Simulation summary

With DFT (LDA), we obtain for BrCl2Ge3I6Rb3 (Cm) an average volume per atom of 34 Å³/atom.
With DFT-r2SCAN, we obtain for the (010) face of GaIn2Sb3 (Imm2) (slab thickness = 6.8 Å) a theoretical minimum direct band gap of 0.625 eV.
Calculations on the (100) face of AlNO4 (P21) (slab thickness = 3.9 Å) with DFT (LDA) (remark: doubtful: it includes the strain energy of another functional's geometry) yield a γ_surf of 0.4 J/m^2.
With PBE+D3(BJ), we obtain for the (100) face of ordered Ba0.5Sr0.5O2 (Pmn21) (slab thickness = 10.1 Å) an ionization potential (IP) of 3.4 eV.
Calculations on a 2D sheet of ordered Zr0.5Ti0.5Se2 (P2/m) (layer count 2) with DFT (LDA) (remark: doubtful) yield a D(E) averaged from about 0.2 eV below to about 0.2 eV above E_F of 0.184 states/eV per atom.
With DFT-PBE, we obtain for GeSc2SeTe3 (Imm2) an average volume per atom of 28 Å³/atom.
Calculations on the (0001) face of hcp copper (slab thickness = 16.6 Å) with DFT-PBEsol yield a work function of 4.9 eV. Experimentally, Cu (Fm-3m) has a work function of 4.46 eV (mean of literature values, contact potential).
With PBE+D3(BJ), we obtain for a 2D sheet of SSeZr (P3m1) (layer count 2) a theoretical band gap E_g of 0.5 eV. Experimentally, SSeZr (P-3m1) has a band gap of 1.46 eV (single crystal, n-type, approximate).
Calculations on a neutral Sb vacancy (V_{Sb}) (5-fold site) in LaPd2Sb2 (P4/nmm) (30-atom simulation cell) with DFT-r2SCAN yield a D(E) averaged from about 0.4 eV below to about 0.4 eV above E_F of 0.469 states/eV per atom.
Calculations on a neutral Au vacancy (V_{Au}) in AuPd3Sn2 (P-3m1) (36-atom simulation cell) with DFT-PBEsol yield a D(E) averaged from about 0.4 eV below to about 0.4 eV above E_F of 0.367 states/eV per atom.
Calculations on a neutral N vacancy (next to 3 Ti and 3 Zr) in HfZrTiN3 (P3m1) (24-atom cell) with DFT-r2SCAN yield a mean outward relaxation of the nearest neighbours around the defect of 0.058 angstrom and a maximum atomic displacement in the host lattice of 0.091 angstrom.
With DFT-PBEsol, we obtain for a neutral N interstitial (N_{i}) in Cl3La2N (Ibam) (24-atom cell, μ_i = μ_i(pure element)) a ΔE_f of 1.7 eV.
With PBE+rVV10L, we obtain for a (111) film of Zr3Al (about 8 Å thick, with Cd for the outermost Al) a D(E) averaged from about 0.2 eV below to about 0.2 eV above E_F of 1.458 states/eV per atom.
Calculations on the (001) face of villiaumite (sodium fluoride) (slab thickness = 6.8 Å) with DFT (LDA) yield a γ_surf of 0.4 J/m^2.
With MACE-MPA-0 (machine-learned potential), we obtain for a neutral O vacancy (V_{O}) (next to 1 Ti) in orthorhombic barium titanate (biaxially strained by -1.6% in the (001) plane, supercell of 30 atoms, pure-element chemical potentials) a ΔE_f of 5.0 eV.
With MACE-MPA-0 (machine-learned potential), we obtain for the (010) face of GeN4Si2 (P21/m) (slab thickness = 4.4 Å) a γ_surf of 2.3 J/m^2.
Calculations on the (100) face of CN4Si2 (Aea2) (slab thickness = 13.8 Å) with DFT-PBE yield an ionization potential (IP) of 6.6 eV.
Calculations on rock-salt ScN (Fm-3m) with DFT-r2SCAN yield an average volume per atom of 11 Å³/atom. Measurements on it find a volume of 10.94 Å³/atom (diffraction).
With DFT-r2SCAN, we obtain for MgZn2Si2GeP6 (Cm) a Mg–neighbour distance averaged over the 4 closest atoms of 2.457 angstrom and a Zn–neighbour distance averaged over the 4 closest atoms of 2.324 angstrom.
Calculations on AlHg2Pd (Pm) with DFT-PBEsol yield a density ρ of 11.77 g/cm^3, a mean nearest-neighbour (NN) spacing of 2.644 angstrom, a lattice constant a of 6.550 angstrom, a lattice parameter b of 3.423 angstrom, a cell parameter along the c axis of 6.748 angstrom and a lattice angle β of the conventional cell of 94.25 degrees.
With DFT-PBEsol, we obtain for a Sc substitutional on In (Sc_{In}) in ordered In0.5Ga1.5O3 (R3) (site fraction 1/4) a substitution energy of -4.9 eV.
With DFT-PBEsol, we obtain for a P substitutional on S (P_{S}) in pyrite-type nickel disulfide (site fraction 1/16) a lattice constant a of 5.514 angstrom, an average bond length at the dopant site (4 nearest neighbors) of 2.248 angstrom and a change in average atomic volume of -0.342 %.
Calculations on the (11-20) face of Hg2MgSTe2 (P3m1) (slab thickness = 6.7 Å) with DFT-HSE06 yield an electron affinity χ of 4.0 eV.
Calculations on ordered InSb0.5As0.5 (P-4m2) with MACE-MPA-0 (machine-learned potential) yield an average volume per atom of 33 Å³/atom.